DFT results

Crystal & Space group & System & Functional & Mean atomic volume [A^3/atom] & measured \\
\hline
PdPtTe2 & P21/m & - & DFT-PBEsol & 22.2 & - \\
CuNiCo & #156 & - & PET-OMat-S (machine-learned potential) & 11.1 & - \\
VTiMoNbSi$_4$ & #25 & SL with (m, n) = (1, 1) & MACE-MPA-0 (machine-learned potential) & 14.5 & - \\
In$_2$CuAg$_5$ & #25 & - & DFT-PBE & 18.3 & - \\
Ca$_4$AsPO & #107 & SL with (m, n) = (1, 1) & MACE-MPA-0 (machine-learned potential) & 22.8 & - \\
Nb$_2$Zr$_2$TaHfN$_6$ & #156 & SL with (m, n) = (2, 2) & DFT-PBE & 11.4 & - \\
ordered In$_{0.5}$Al$_{0.5}$ScO$_3$ & #146 & - & DFT-PBEsol & 11.1 & - \\
Ba$_2$Sb & #139 & - & DFT (r2SCAN) & 43.6 & - \\
HfSi$_2$C$_3$ & #186 & - & TPSS & 12.2 & - \\
zinc-blende GaAs & F-43m & - & DFT-PBE & 23.7 & volume = 22.59 Å³/atom (diffraction) \\
PbBr$_2$ & #136 & - & DFT-PBE & 39.7 & PbBr2 (Pnma): volume = 30.32 Å³/atom (diffraction) \\
Zr$_2$CS MAX phase & #194 & - & MACE-MPA-0 (machine-learned potential) & 15.5 & volume = 15.12 Å³/atom (diffraction) \\
SnCsBrCl$_2$ perovskite & #123 & - & PET-MAD-S 1.6 (machine-learned potential) & 36.2 & - \\
LaBiTe2F2 & P3m1 & 2 + 2 superlattice & DFT (r2SCAN) & 27.6 & - \\
Nb$_2$VTaN$_4$ & #25 & SL with (m, n) = (2, 2) & AM05 & 10.1 & - \\
WSeTe & #187 & - & MACE-MPA-0+D3(BJ) (machine-learned potential) & 22.4 & - \\
ordered SnPbSSe$_{0.5}$Te$_{0.5}$ & #6 & SL with (m, n) = (2, 2) & PET-OMat-S (machine-learned potential) & 30.5 & - \\
ScNbO4 & Cmmm & - & MACE-MPA-0 (machine-learned potential) & 12.3 & - \\
ordered Cs$_{0.5}$Rb$_{0.5}$O & #59 & SL with (m, n) = (1, 1) & MACE-MPA-0+D3(BJ) (machine-learned potential) & 25.2 & - \\
TiGeO4 & Pmma & 2 + 2 superlattice & PET-MAD-S 1.6 (machine-learned potential) & 10.9 & - \\
rock salt MgS & - & - & DFT-PBEsol & 17.4 & volume = 17.61 Å³/atom (diffraction) \\
CoPd3SeSTe2 & P3m1 & 1/1 superlattice & PET-OMat-S (machine-learned potential) & 18.9 & - \\
ordered Al$_{0.5}$Ga$_{0.5}$P & #115 & SL with (m, n) = (4, 4) & GFN1-xTB (tight binding) & 22.0 & - \\
Zn$_3$Li$_2$Te$_4$ & #215 & - & PET-OMAD-S (machine-learned potential) & 26.0 & - \\